Cs2AuInBr6 (I4/mmm); MACE-MPA-0 (machine-learned potential); formation energy: -1.23 eV/atom
trigonal GaAlAsSb (P3m1, #156); GGA-PBE; formation energy: -0.22 eV/atom
monoclinic AlIn<sub>3</sub>Sb<sub>4</sub> (Cm, #8); PET-OMat-S (machine-learned potential); formation energy: -0.11 eV/atom
tetragonal SrTiO3 (I4/mcm); r²SCAN; formation energy: -3.46 eV/atom [lab value: SrTiO3 (Pm-3m): formation enthalpy -1671 kJ/mol, or -3.463 eV/atom (298 K, Kubaschewski's thermochemical tables)]